{"compound": "tungsten molybdenum sulfide (WMoS₄)", "system": "free-standing 2D crystal, constrained to the WMoSe₄ lattice", "method": "GLLB-SC", "calculated E_gap [eV]": 1.17}
{"compound": "monoclinic ruthenium cobalt nickel silicide (RuCo₂NiSi₈)", "space_group": "C2/m, #12", "system": "biaxially strained by +1% in the (010) plane", "method": "GFN1-xTB (tight binding)", "mean atomic volume [A^3/atom]": 14.7}
{"compound": "cubic intermetallic TmYAg₂", "space_group": "Fm3̄m, #225", "system": "biaxially strained by -1.5% in the (111) plane", "method": "MACE-MPA-0 (machine-learned potential)", "ΔE vs. the undeformed cell [meV atom⁻¹]": 4.318, "⟨σ_∥⟩ (tension positive) [GPa]": -1.989}
{"compound": "rhombohedral Ta₂SSe₃", "space_group": "R3m, #160", "system": "under biaxial strain of +3% in the (0001) plane, other dimensions fixed", "method": "DFT (LDA)", "calculated E_gap [eV]": 0.00}
{"compound": "orthorhombic GeSi₃", "space_group": "Pmn2₁, #31", "system": "under biaxial strain of +1.5% in the (001) plane, other dimensions fixed", "method": "GFN1-xTB (tight binding)", "remark": "doubtful", "m_e* [m₀]": 0.34}
{"compound": "1T'-TaTe2", "space_group": "C2/m", "system": "-0.5% biaxial strain in the (001) plane", "method": "r2SCAN+D3(BJ)", "cell parameter a [Å]": 14.73, "unit-cell parameter b [Å]": 3.643, "c [Å]": 9.455, "mass density [g/cm^3]": 9.180, "mean nearest-neighbor separation [Å]": 2.733, "min. Ta–1NN distance [Å]": 2.662, "observed": "TaTe2 (C2/m): a = 14.76, b = 3.63, c = 9.32 Å (X-ray diffraction at room temperature, on the paper's own axes); unstrained TaTe2 (C2/m): density 9.4 g/cm³"}
{"compound": "triclinic H₂ZnSO₅", "space_group": "P1̄, #2", "system": "under biaxial strain of -3.6% in the (100) plane, other dimensions fixed", "method": "HSE06@PBE", "calculated E_gap [eV]": 7.01}
{"compound": "orthorhombic intermetallic Ag₄Cu₃Al", "space_group": "Pmm2, #25", "system": "under biaxial strain of +3% in the (100) plane, other dimensions fixed", "method": "DFT-r2SCAN", "remark": "doubtful", "ΔE vs. the undeformed cell [meV atom⁻¹]": 18.91}
{"compound": "hexagonal titanium nitride (TiN)", "space_group": "P6₃/mmc, #194", "method": "DFT-PBE", "mass density [g/cm^3]": 5.349, "mean nearest-neighbor separation [Å]": 2.128, "cell parameter a [Å]": 2.942, "c [Å]": 5.126, "mean distance d_avg of the 6 nearest atoms from the Ti site [Å]": 2.128, "observed": "TiN (cubic (fcc), Fm-3m): density 5.4 g/cm³"}
{"compound": "Al₄TeSe₂S", "system": "free-standing 2D crystal", "method": "HSE06@PBE", "calculated minimum vertical band gap [eV]": 2.259}
{"compound": "orthorhombic barium strontium titanium oxide (BaSrTi₂O₆)", "space_group": "Pmm2, #25", "system": "ε = +2.4% along [001], all other strain components zero", "method": "DFT-r2SCAN", "remark": "doubtful", "reciprocal of the direction-averaged inverse hole effective mass [m₀]": 1.250}
{"compound": "WZ InP", "method": "DFT-PBEsol", "elastic modulus C33 [GPa]": 131.9, "elastic modulus C44 [GPa]": 26.41, "Poisson's ratio (Voigt–Reuss–Hill average)": 0.296, "calculated Vickers hardness (empirical relation) [GPa]": 4.808, "v_L (polycrystal) [km s⁻¹]": 4.793, "transverse elastic wave velocity in the polycrystal [km s⁻¹]": 2.581, "observed": "InP (F-43m): Poisson's ratio 0.36, Vickers hardness 4.2 GPa, longitudinal speed of sound 5.13 km/s, transverse speed of sound 3.1 km/s"}
{"compound": "cubic intermetallic PtBi₂", "space_group": "Pa3̄, #205", "system": "constrained to the PtSb₂ lattice", "method": "DFT-r2SCAN", "N(E) within ~0.4 eV of E_F [states/eV per atom]": 0.235}
{"compound": "PdNi3Sn4", "space_group": "Pm", "method": "DFT-r2SCAN", "N(E) within ~0.2 eV of E_F [states/eV per atom]": 0.269}
{"compound": "tetragonal mercury gallium telluride (HgGa₂Te₄)", "space_group": "I4̄, #82", "method": "HSE06@PBE", "calculated minimum vertical band gap [eV]": 1.267}
{"compound": "NbMoSe4", "system": "sheet", "method": "DFT-PBEsol", "N(E) within ~0.2 eV of E_F [states/eV per atom]": 0.624}
{"compound": "tetragonal strontium aluminum zirconium oxide (SrAl₂ZrO₆)", "space_group": "P4/mmm, #123", "method": "MACE-MPA-0 (machine-learned potential)", "G_H [GPa]": 124.4, "Hill-averaged Young's modulus [GPa]": 303.9, "elastic modulus C11 [GPa]": 319.3, "elastic modulus C12 [GPa]": 131.2, "elastic modulus C13 [GPa]": 97.27, "elastic modulus C33 [GPa]": 346.9}
{"compound": "Ti", "space_group": "Im-3m", "method": "GFN1-xTB (tight binding)", "total energy with respect to the face-centered cubic phase [meV atom⁻¹]": 151.0}
{"compound": "monoclinic Pb₂GeSiO₈", "space_group": "C2/m, #12", "method": "HSE06@PBE", "remark": "doubtful: the step to a band edge, which was taken from another method's bands, may not hold here", "calculated E_gap [eV]": 0.16}
{"compound": "cubic vanadium indium oxide (V₂InO₄)", "space_group": "Fd3̄m, #227", "method": "DFT (LDA)", "remark": "not the ground state; doubtful", "maximum atom-resolved spin moment [Bohr magnetons]": 1.544}
{"compound": "In5P4As", "space_group": "Imm2", "method": "DFT-PBE", "calculated minimum vertical band gap [eV]": 0.191}
{"compound": "cubic intermetallic Ni₂ZnTi", "space_group": "Fm3̄m, #225", "method": "PET-OMat-S (machine-learned potential)", "bulk modulus B [GPa]": 158}
{"compound": "trigonal intermetallic Pt₂Ga₃", "space_group": "P3̄m1, #164", "method": "DFT-PBE", "mass density [g/cm^3]": 11.70, "mean nearest-neighbor separation [Å]": 2.557, "cell parameter a [Å]": 4.308, "c [Å]": 5.293, "mean distance d_avg of the 11 nearest atoms from the Pt site [Å]": 2.760, "observed": "a = 4.22, c = 5.17 Å (D5_13)"}
{"compound": "orthorhombic ZrCrN₂Cl", "space_group": "F222, #22", "system": "constrained to the VZrN₂Cl lattice", "method": "DFT-PBEsol", "magnetization M [μ_B/atom]": 0.00}